Calculated properties

We ran DFT-HSE06 on orthorhombic ZnPt3O6 (space group Cmmm) and found that its calculated bandgap energy is 1.2 eV.
We ran DFT-r2SCAN on tetragonal MnNi6Ge (space group P4/mmm) and found that its calculated bandgap energy is 0.0 eV.
When tetragonal Sr2TeS (space group P4/mmm) is calculated with r2SCAN+rVV10, the calculated bandgap energy is 2.3 eV.
We ran DFT-HSE06 on monoclinic RbGdSiSe4 (space group P2_1) and found that its calculated bandgap energy is 3.1 eV.
We ran DFT-HSE06 on monoclinic Sc2PdPtSb2 (space group Pm) and found that its calculated bandgap energy is 0.6 eV.
We ran DFT-HSE06 on monoclinic LaBiSe3 (space group P2_1/m) and found that its calculated bandgap energy is 1.5 eV.
When monoclinic Yb2AmTaO6 (space group P2_1/c) is calculated with DFT-HSE06, the calculated bandgap energy is 0.7 eV.
When rhombohedral Au5Sn4Sb (space group R-3m) is calculated with DFT-r2SCAN, the calculated bandgap energy is 0.0 eV.
When monoclinic Rb3AgU2Se6 (space group C2/m) is calculated with r2SCAN+rVV10, the calculated bandgap energy is 0.0 eV.
We ran DFT-r2SCAN on monoclinic Rb2Sr2UO6 (space group C2/m) and found that its calculated bandgap energy is 2.6 eV.
When hexagonal ScZrAu2Ga2 (space group P-6m2) is calculated with DFT-r2SCAN, the calculated bandgap energy is 0.0 eV.
When hexagonal YTe (space group P-6m2) is calculated with DFT-HSE06, the calculated bandgap energy is 0.0 eV. In experiments on YTe (Fm-3m), the band gap is 0 eV (a metal, no gap).
We ran DFT-HSE06 on MgNbF6 (space group C2/m) and found that its calculated bandgap energy is 2.3 eV.
When ScHfNiIr (space group F-43m) is calculated with DFT-r2SCAN, the calculated bandgap energy is 0.0 eV.
When tetragonal Zr2FeNiSb2 (space group I-42d) is calculated with DFT-r2SCAN, the calculated bandgap energy is 0.7 eV.
We ran DFT-HSE06 on Ag2Nb4O11 (space group Cc) and found that its calculated bandgap energy is 3.6 eV. In experiments on Ag2Nb4O11 (R3c), the band gap is 3.1 eV.